{"compound": "orthorhombic PdSe2", "method": "PBE", "remark": "without LO-TO splitting", "highest zone-center phonon frequency [cm⁻¹]": 253, "observed": "highest zone-centre phonon 271.5 cm⁻¹ (orthorhombic puckered pentagonal layered, 300 K, Raman)"}
{"compound": "KV4O10", "space_group": "Cmcm", "method": "r2SCAN+D4", "remark": "without LO-TO splitting", "highest zone-center phonon frequency [cm⁻¹]": 1082}
{"compound": "ZnAl2O4 spinel", "space_group": "Fd-3m", "method": "BEEF-vdW", "remark": "without LO-TO splitting", "highest zone-center phonon frequency [cm⁻¹]": 742, "observed": "highest zone-centre phonon 758 cm⁻¹ (single crystal, Raman)"}
{"compound": "cadmoselite (CdSe)", "method": "RPBE", "remark": "without LO-TO splitting", "highest zone-center phonon frequency [cm⁻¹]": 164}
{"compound": "chalcopyrite ZnSnP2", "method": "optB88-vdW", "remark": "without LO-TO splitting", "highest zone-center phonon frequency [cm⁻¹]": 339}
{"compound": "tetragonal BiOBr", "space_group": "P4/nmm", "method": "vdW-DF-cx", "remark": "without LO-TO splitting", "highest zone-center phonon frequency [cm⁻¹]": 454}
{"compound": "MgO", "method": "rev-vdW-DF2", "remark": "without LO-TO splitting", "highest zone-center phonon frequency [cm⁻¹]": 382, "observed": "highest zone-centre phonon 401 cm⁻¹ (rocksalt, powder, IR absorption)"}
{"compound": "trigonal Li2ZrF6", "method": "PBE0", "remark": "without LO-TO splitting", "highest zone-center phonon frequency [cm⁻¹]": 580}